First-principles data

Formula  Symmetry  Case  measured  Method  Remark  Highest optical phonon frequency at Γ [cm-1]
Na2N2C2SO  Pm  -  -  MACE-MPA-0+D3(BJ) (machine-learned potential)  without LO-TO splitting  2200
ordered W0.75Mo0.25S0.75Se1.25  P3m1  4.5 GPa  -  GFN1-xTB (tight binding)  without LO-TO splitting  430
SrZnO2  Cmcm  on the lattice of BaZnO2  -  DFT (r2SCAN)  without LO-TO splitting  589
Sr3PbO4  Amm2  -  -  vdW-DF2  without LO-TO splitting  280
Nb2Se  P4/nmm  -  -  r²SCAN+D3(BJ)  without LO-TO splitting  266
YAu2  I4/mmm  -  -  PET-OMAD-S (machine-learned potential)  without LO-TO splitting  174
NiPt  R-3m  (10-10) biaxial strain, ε = +2.25%  -  DFT (r2SCAN)  without LO-TO splitting  205
Ga3AlPAs3  R3m  on the lattice of In3AlPAs3  -  PET-OMAD-S (machine-learned potential)  without LO-TO splitting  312
tetragonal SiS2  I-42d  -  SiS2 (bulk chain structure of edge-sharing tetrahedra, Ibam): highest zone-centre phonon = 630 cm⁻¹ (Raman)  DFT-PBEsol  without LO-TO splitting  541
VNbMoP3  R3  (0001) biaxial strain, ε = +1.6%  -  SevenNet-0 (machine-learned potential)  without LO-TO splitting  324
Ba2Zn2SiAl  P-6m2  -  -  PET-MAD-S 1.6 (machine-learned potential)  without LO-TO splitting  241
AuCu5Ga2  I4/mmm  -  -  DFT-PBEsol  without LO-TO splitting  241
Nb3Mn  Cmmm  -  -  HSE03  without LO-TO splitting  255
Ti3Zn2In  P4/mmm  -  -  HSEsol  without LO-TO splitting  243
NaK2Br3  I4/mmm  -  -  DFT (r2SCAN)  without LO-TO splitting  140
ScCuPb  F-43m  -  -  DFT (r2SCAN)  without LO-TO splitting  212
ordered CdS0.25Se0.5Te0.25  Pmm2  -  -  PET-OMAD-S (machine-learned potential)  without LO-TO splitting  248
Cs2Au6Se3S  Cm  -  -  DFT-PBEsol  without LO-TO splitting  335
AgBiF4  P4/mmm  -  -  DFT (LDA)  without LO-TO splitting  373
FeAuNi  I4mm  -  -  DFT-PBEsol  without LO-TO splitting  256
Cd3Zn3Te5Se  Cm  -  -  r²SCAN+rVV10  without LO-TO splitting  197
BS  Fmm2  -  BS (rhombohedral, gamma-GaS type, R-3m): highest zone-centre phonon = 1047 cm⁻¹ (powder, 300 K, Raman spectroscopy)  r²SCAN+D3(BJ)  without LO-TO splitting  1014
CoAl2  Fm-3m  -  -  vdW-DF-C09  without LO-TO splitting  334
VNi2Ga  Fm-3m  -  -  DFT-PBEsol  without LO-TO splitting  225